When As₂BeRb₄ in #166 is calculated with PBEsol (remark: doubtful), the static dielectric constant κ is 9.

When CdPb₄STe₄ in #166 (at a pressure of 6 GPa) is calculated with PBEsol, the frequency of the lowest Γ-point optical mode (negative values denote imaginary frequencies) is 40.11 cm⁻¹.

When As₂Rh in #14 is calculated with r2SCAN, the mass density is 8.008 g/cm3, the average nearest-neighbor distance is 2.437 Å, the unit-cell edge length a is 6.092 Å, the length of lattice vector b is 6.103 Å, the length of lattice vector c is 6.179 Å and the β (conventional cell) is 114.2 °. As measured, it has a density of 8.15 g/cm³ (arsenopyrite, 298 K).

When TiWZn4 in P4/mmm is calculated with HSE06, the bulk modulus is 126 GPa.

When AlLaZn in #44 is calculated with r2SCAN+SOC, the volume is 23 Å³ per atom.

When BaCuSb in #187 is calculated with LDA, the Voigt–Reuss–Hill shear modulus is 32.78 GPa, the polycrystalline Young's modulus (Hill) is 82.26 GPa, the second-order elastic constant C11 is 112.9 GPa, the second-order elastic constant C12 is 44.99 GPa, the second-order elastic constant C13 is 27.89 GPa and the second-order elastic constant C33 is 84.82 GPa.

We ran rVV10 on AsSiTe₂Zr₂ in #115 ((001) in-plane biaxial strain of +2.25%, no out-of-plane cell relaxation) and found that its frequency of the lowest Γ-point optical mode (negative values denote imaginary frequencies) is 60.35 cm⁻¹.

When InNa₃P₂ in #72 ((001) plane strained biaxially by -3%) is calculated with r2SCAN, the E_strained − E_unstrained is 5.570 meV/atom and the average of the two in-plane principal stresses (tension taken as positive) is -1.180 GPa.

We ran r2SCAN on Al₂TaW in #6 and found that its volume is 16 Å³ per atom.

We ran LDA on Hf3TiPd2 in P4mm and found that its average DOS within approximately ±0.2 eV of the Fermi level is 0.628 states/eV per atom.

We ran DD-r2SCANH on HfMgO₆ScY in #146 and found that its calculated bandgap energy is 7.4 eV.

We ran HSE06 on BeSiB in F-43m and found that its volume is 10 Å³ per atom.

When LaInO3 in Imma is calculated with PET-OMat-S (machine-learned potential), the volume is 15 Å³ per atom. In experiments on LaInO3 (Pnma), the volume is 13.97 Å³/atom (295 K, diffraction).

When NbS₂Se₂W in #8 is calculated with LDA, the average DOS within approximately ±0.4 eV of the Fermi level is 0.399 states/eV per atom.

When AuIn3As2Te2 in P-4m2 (+6.75% shear strain between [110] and [001]) is calculated with LC-ωPBE, the E_strained − E_unstrained is 15.50 meV/atom and the shear stress τ is 2.534 GPa.

When CdZnSn2As4 in I-4 is calculated with PBEsol, the formation energy is -0.1 eV atom⁻¹.

When Si in Ia-3 (+3.6% shear strain between [001] and [110]) is calculated with r2SCAN, the E_strained − E_unstrained is 5.444 meV/atom and the shear stress τ is 2.671 GPa.

When AgSbSn in #46 is calculated with PET-OMAD-S (machine-learned potential), the volume is 23 Å³ per atom.

We ran PBEsol on CN₃Nb₄ in #38 and found that its intrinsic resistivity at 300 K is 17 micro-ohm cm.

We ran LDA on RhSr₂Zn in #160 and found that its average DOS within approximately ±0.2 eV of the Fermi level is 0.655 states/eV per atom.

We ran PBEsol+SOC on L12 MnPt3 in Pm-3m (+1% biaxial strain in the (111) plane) and found that its net spin moment is 1.0 μB per atom. Experiment gives unstrained MnPt3 (Cu3Au type, Pm-3m) a saturation moment per atom of 1.03 μB (77 K).

When S₃Sr in #41 is calculated with HSE06, the formation energy is -1.1 eV atom⁻¹.

We ran r2SCAN on P₂YZr in #166 (remark: without LO-TO splitting) and found that its maximum zone-center phonon frequency (no LO-TO splitting) is 348 cm⁻¹.

When InGa3As2SbP in Pm is calculated with r2SCAN, the formation energy is -0.3 eV atom⁻¹.